Calculated properties

- zincblende BAs, +1.2% biaxial strain parallel to (110): PBEsol compression modulus 129 GPa; vs observed: unstrained BAs (zinc blende, F-43m): bulk modulus 148 GPa
- TiWN2 in P-6m2, #187: LDA (remark: without LO-TO splitting) highest optical phonon frequency at Γ 647 cm-1
- NaYSe2 in R-3m: LAK volume per atom 26.1 Å3/atom
- ScBr3 in Pm-3m, #221: MACE-MPA-0 (machine-learned potential) volume per atom 38.1 Å3/atom